{"formula": "GeRhF6", "sg": "R-3, no. 148", "xc": "PBEsol", "average DOS within approximately ±0.2 eV of the Fermi level [states/eV per atom]": 0.393, "spin polarisation in the vicinity of the Fermi level [%]": 97.74, "maximum site-projected spin moment [Bohr magnetons]": 0.788}
{"formula": "MgGeAs2", "sg": "I-42d", "xc": "HSE12s", "calculated smallest valence-to-conduction band gap at the same k-point [eV]": 1.560}
{"formula": "ZrNbCoSi2", "sg": "I-4m2, no. 119", "xc": "HSE06", "calculated bandgap [eV]": 0.00}
{"formula": "CaLaAuGa", "sg": "F-43m, no. 216", "xc": "PET-OMAD-S (machine-learned potential)", "mean atomic volume [Å³ per atom]": 24.5}
{"formula": "CoPt", "sg": "P-3m1", "xc": "EAM (force field)", "remark": "without LO-TO splitting", "highest optical phonon frequency at Γ [cm-1]": 298}
{"formula": "Ti2VMoS8", "sg": "Pmm2, no. 25", "xc": "SCAN", "remark": "doubtful", "imaginary part of the refractive index at 589 nm": 1.068}
{"formula": "ordered MoTiS1.5Te2.5", "sg": "P3m1, no. 156", "xc": "optB88-vdW", "average DOS within approximately ±0.4 eV of the Fermi level [states/eV per atom]": 0.462}
{"formula": "Mg2Ta2Sc", "sg": "I4/mmm, no. 139", "xc": "PBEsol", "remark": "without LO-TO splitting", "highest optical phonon frequency at Γ [cm-1]": 245}
{"formula": "P4S9 (tetraphosphorus nonasulfide)", "sg": "P21/c, no. 14", "case": "[100] axis strained uniaxially by +2%", "xc": "r2SCAN+D3(BJ)", "remark": "doubtful", "hole eff. mass (directional harmonic avg.) [mₑ]": 3.589}
{"formula": "C8H12N4", "sg": "P-1, no. 2", "case": "[001] axis strained uniaxially by -1.2%", "xc": "rVV10", "mean atomic volume [Å³ per atom]": 9.2, "experiment": "unstrained C8H12N4 (P-1): volume = 9.86 Å³/atom (183 K, diffraction)"}
{"formula": "PdPtBi2O8", "sg": "P2/m, no. 10", "case": "+0.5% isotropic strain within the (100) plane", "xc": "PBEsol", "a-axis length [Å]": 4.731, "lattice constant b [Å]": 6.703, "lattice parameter c [Å]": 4.867, "mass density [g/cm³]": 9.118, "mean nearest-neighbor separation [Å]": 2.029, "distance from oxygen to the closest atom in its first coordination shell [Å]": 1.965}
{"formula": "Ag3PSe4", "sg": "Pmn21, no. 31", "case": "-0.8% isotropic strain within the (100) plane", "xc": "r2SCAN", "CBM effective mass [mₑ]": 0.18}
{"formula": "Co2Ag2CuIr", "sg": "C2/m, no. 12", "xc": "r2SCAN", "net magnetization [μB/atom]": 0.81}
{"formula": "Zr2SnTiTe8", "sg": "C2/m, no. 12", "case": "+3% equibiaxial strain in (001), other strain components zero", "xc": "r2SCAN+D3(BJ)", "mean nearest-neighbor separation [Å]": 2.865, "distance from titanium to the closest atom in its first coordination shell [Å]": 2.807, "first-shell Ti bond distance (max.) [Å]": 2.863}
{"formula": "SrScIr2Ga2", "sg": "P-3m1", "xc": "r2SCAN", "average DOS within approximately ±0.2 eV of the Fermi level [states/eV per atom]": 0.307, "VRH shear modulus G [GPa]": 42.80, "isotropic Young's modulus in the Voigt–Reuss–Hill (VRH) scheme [GPa]": 110.3, "C11 [GPa]": 189.1, "C12 [GPa]": 91.59, "C13 [GPa]": 39.54}
{"formula": "Ru2NiAl2", "sg": "I4mm", "case": "+2.4% uniaxial strain along [001], other dimensions held", "xc": "r2SCAN", "average DOS within approximately ±0.2 eV of the Fermi level [states/eV per atom]": 1.025, "strain energy Es [meV/atom]": 6.576, "uniaxial stress (tension positive) [GPa]": 6.807}
{"formula": "Ba2UNiO6", "sg": "Fm-3m, no. 225", "xc": "PBEsol", "remark": "doubtful", "hole eff. mass (directional harmonic avg.) [mₑ]": 1.774}
{"formula": "Mo2Ag2CuAl3", "sg": "P4mm", "xc": "PET-OMat-S (machine-learned potential)", "incompressibility [GPa]": 133}
{"formula": "RuPtCuAl3", "sg": "Pmm2, no. 25", "xc": "PET-OMat-S (machine-learned potential)", "remark": "without LO-TO splitting", "highest optical phonon frequency at Γ [cm-1]": 400}
{"formula": "Bi3RuMn2O9", "sg": "C2/m, no. 12", "xc": "PBEsol", "net magnetization [μB/atom]": 0.58}
{"formula": "Y4SeTe5", "sg": "C2/m", "case": "-2.4% biaxial strain in the (010) plane", "xc": "MACE-MPA-0 (machine-learned potential)", "strain energy Es [meV/atom]": 8.525, "avg. in-plane stress (+ = tension) [GPa]": -1.713}
{"formula": "HfV2C", "sg": "Cmcm, no. 63", "xc": "r2SCAN", "mass density [g/cm³]": 9.646, "mean nearest-neighbor separation [Å]": 2.272, "a-axis length [Å]": 3.166, "lattice constant b [Å]": 9.110, "lattice parameter c [Å]": 6.981, "average of the 15 shortest interatomic distances from the Hf site [Å]": 2.840}
{"formula": "HfZrTaO6", "sg": "Cmmm", "xc": "PBEsol", "formation energy [eV atom⁻¹]": -3.18}
{"formula": "Pt3Cu5", "sg": "I-4m2, no. 119", "xc": "r2SCAN", "mass density [g/cm³]": 14.35, "mean nearest-neighbor separation [Å]": 2.602, "a-axis length [Å]": 3.722, "lattice parameter c [Å]": 15.09, "average of the 12 shortest interatomic distances from the Cu site [Å]": 2.638}